Calculated properties

We ran LDA on TiMo<sub>2</sub>TaSi<sub>4</sub> (titanium molybdenum tantalum silicide) (Pmm2) (-1.2% biaxial strain parallel to (100)) (remark: doubtful) and found that its N(E) within ~0.2 eV of E<sub>F</sub> is 0.447 states/eV per atom. Experimentally, Ar (Fm-3m) has a band gap of 14.15 eV. When fcc argon (Fm-3m) is calculated with HSE03, the calculated E<sub>g</sub> (direct) is 9.883 eV and the orientationally averaged effective hole mass (harmonic average) is 3.654 m0. When the Ti-Pt compound TiPt<sub>7</sub> (I4/mmm) is calculated with r²SCAN, the a-axis lattice constant is 3.933 Å, the unit-cell parameter c is 15.75 Å, the crystallographic density D<sub>x</sub> is 19.27 g/cm³ and the mean nearest-neighbor separation is 2.743 Å. We ran PBEsol on La2MoWN6 (R3) (on the lattice of Lu2MoWN6) and found that its strong-absorption edge at α = 10 × 10⁴ cm⁻¹ is 1.307 eV, its optical reflectance for 589 nm light is 44.58 %, its n(589 nm) is 4.225, its extinction coefficient at 589 nm is 1.787, its n(193 nm) is 2.096 and its extinction coefficient at 193 nm is 1.410. We ran r²SCAN on InYZn (P-62m) and found that its N(E) within ~0.2 eV of E<sub>F</sub> is 0.361 states/eV per atom. We ran PET-OMat-S (machine-learned potential) on LiPAsN (I2<sub>1</sub>2<sub>1</sub>2<sub>1</sub>) and found that its ΔH<sub>f</sub> is -0.29 eV atom⁻¹. We ran r²SCAN on Y<sub>3</sub>CuSe<sub>6</sub> (yttrium copper selenide) (P-1) and found that its N(E) within ~0.2 eV of E<sub>F</sub> is 0.166 states/eV per atom, its isotropic shear modulus μ (Hill approximation) is 22.46 GPa, its polycrystalline Young's modulus (Hill) is 59.24 GPa, its ν (Hill average) is 0.319, its polycrystalline longitudinal elastic wave velocity v<sub>l</sub> is 4.002 km/s and its polycrystalline transverse sound velocity is 2.063 km/s. When GaAlPAs (Pmm2) (at 6 GPa) is calculated with SevenNet-0 (machine-learned potential), the volume is 20.6 Å^3/atom. We ran rev-vdW-DF2 on PSeCl (P21/m) (on the lattice of AsSeCl) and found that its mean nearest-neighbor separation is 2.459 Å and its average distance from the P site to its 6 nearest neighbors is 2.639 Å. When the Ti-W-Cr-Co compound TiW<sub>2</sub>CrCo<sub>8</sub> (P3m1) is calculated with r²SCAN, the volume is 12.2 Å^3/atom. When Cr<sub>3</sub>Al<sub>2</sub>B<sub>2</sub> (chromium aluminum boride) (Cmmm) (+2% biaxial strain parallel to (001)) is calculated with optPBE-vdW (remark: not the ground state), the magnetic moment is 0.41 μ_B/atom. We ran SCAN on K2ZrPoO6 (Fm-3m) and found that its volume is 13.9 Å^3/atom. We ran PBEsol on BaFeS2O8 (P-3m1) and found that its maximum site-projected spin moment is 3.493 Bohr magnetons. We ran r²SCAN on Cu<sub>2</sub>FeAlO<sub>4</sub> (copper iron aluminum oxide) (P312) and found that its volume is 10.6 Å^3/atom. We ran r²SCAN on TaWC<sub>2</sub> (tantalum tungsten carbide) (Imm2) and found that its volume is 10.9 Å^3/atom. We ran HSE06+D3 on C10H4F2O2Se (Pnma) and found that its calculated E<sub>g</sub> (direct) is 4.410 eV, its isotropic shear modulus μ (Hill approximation) is 4.62 GPa, its polycrystalline Young's modulus (Hill) is 12.16 GPa and its ν (Hill average) is 0.315. When NbSnS<sub>2</sub>Se<sub>2</sub> (P-3m1) is calculated with vdW-DF-cx (remark: doubtful: it includes the strain energy of another functional's geometry), the ΔH<sub>f</sub> is -0.69 eV atom⁻¹. We ran HISS on the Y-Fe-Mg compound Y<sub>3</sub>FeMg<sub>5</sub> (P-62m) (in the unit cell of Y<sub>3</sub>FeIn<sub>5</sub>) and found that its N(E) within ~0.2 eV of E<sub>F</sub> is 0.687 states/eV per atom, its spin polarization near the Fermi level is -6.09 % and its maximum site-projected spin moment is 3.050 Bohr magnetons. We ran r²SCAN on the Fe-Cu-Co-Pt compound FeCu<sub>2</sub>Co<sub>2</sub>Pt<sub>4</sub> (Cm) and found that its magnetic moment is 0.94 μ_B/atom. We ran HSE06 on PbNb<sub>6</sub>Se<sub>16</sub> (lead niobium selenide) (Amm2) and found that its calculated band gap is 0.00 eV. We ran r2SCAN+rVV10 on SnSi<sub>2</sub>C<sub>3</sub> (P3m1) and found that its crystallographic density D<sub>x</sub> is 4.559 g/cm³, its mean nearest-neighbor separation is 1.872 Å, its a-axis lattice constant is 2.877 Å, its unit-cell parameter c is 10.72 Å and its average distance from the Sn site to its 7 nearest neighbors is 2.848 Å. We ran LDA on Ca<sub>3</sub>Ga<sub>4</sub>Si<sub>2</sub> (calcium gallium silicide) (C2/m) (-2% [100] uniaxial strain) and found that its calculated band gap is 0.00 eV. When Ba<sub>4</sub>CaO<sub>5</sub> (barium calcium oxide) (I4/m) is calculated with rigid-ion Morse (force field), the bulk modulus B is 63 GPa. We ran HLE17 on TiNbNi2Zn2 (P-3m1) and found that its calculated band gap is 0.00 eV.